Simulation summary

DFT-PBE run on LiF (Fm-3m) finished: magnetization M = 0.0 μB per atom
HSEsol run on AlKSiS4 (I-4, #82) finished: theoretical direct gap Eg^dir = 5.10 eV, density ρ = 2.06 g/cm³, energy relative to the most stable decomposition products = 61 meV/atom
r2SCAN+rVV10 run on CrTlS2 (R-3m, #166) (remark: the magnetic order is undecided) finished: largest local moment = 2.82 μB, net magnetization = 0.43 T, modulus of the electron spin polarization P(EF) = 84 %, min(E_non-FM) − EFM = 2 meV per magnetic atom [lab value: CrTlS2 (phase not stated): saturation moment per atom 0.497 μB (powder, 3 K)]
derived from a Pourbaix diagram (r2SCAN, with tabulated energies of ions and oxides) run on NiSbSe (P213, #198) finished: max. ΔG_pbx per Ni atom (pH 0, −0.2 to 0.2 V) = 0.84 eV
r2SCAN+U run on V2SeBr3 (Ima2, #46) (remark: the magnetic order is undecided) finished: largest local moment = 2.53 μB, net magnetization = 0.38 T, min(E_non-FM) − EFM = 1 meV per magnetic atom
DFT-r2SCAN run on CsPuCl6 (Pmmn) finished: density ρ = 3.38 g/cm³, energy relative to the most stable decomposition products = 30 meV/atom, atomization energy per atom = 3.39 eV/atom
DFT-HSE06 run on CoTeCl (P63/mmc, #194) finished: theoretical direct gap Eg^dir = 2.47 eV
DFT-r2SCAN run on HgNa2F4 (Cmmm, #65) finished: magnetization M = 0.0 μB per atom
r2SCAN+rVV10 run on NiRb2I6 (Fm-3m, #225) finished: density ρ = 4.99 g/cm³, energy relative to the most stable decomposition products = 68 meV/atom, atomization energy per atom = 2.53 eV/atom, density of states at the Fermi energy = 0.50 per eV per atom
DFT-r2SCAN run on Cr3CN (Cmcm), no spin finished: V/N = 9 Å^3/atom
r2SCAN+U+rVV10 run on Mn4AsCl5 (P-1, #2) finished: magnetization M = 0.0 μB per atom
DFT-r2SCAN run on AgBa2 (Fm-3m, #225) finished: V/N = 45 Å^3/atom